formula; symmetry; system; theory; result; experiment
GaInSrH2; P3m1; -; r2SCAN; incompressibility 43 GPa; -
cobalt pyroborate; P-1; -; r2SCAN; average volume per atom 9.6 A^3/atom; volume = 9.05 Å³/atom (diffraction)
Sr2AlRuO6; I4/mmm; -; r2SCAN; magnetic moment per atom 0.00 μB/atom; -
Sn2Ir; Fm-3m; spin-restricted; r2SCAN; formation energy from the elements -0.30 eV per atom; -
CuAl2-type FeZr2; -; -; r2SCAN; "maximum on-site magnetic moment 2.26 μ_B; Js 0.32 T; abs((N_↑ − N_↓)/(N_↑ + N_↓)) at EF 29 %; energy gain of the FM state over the most stable alternative spin configuration 16 meV per magnetic atom"; -
Bi2PoS2; P2_1/c; -; r2SCAN+rVV10; formation energy from the elements -0.26 eV per atom; -
Ga3ScN4; Pm-3m; -; r2SCAN; formation energy from the elements -0.60 eV per atom; -
LiIrS2; P3m1; -; evGW0 from r2SCAN; lowest direct quasiparticle bandgap at the evGW₀ level 2.34 eV; -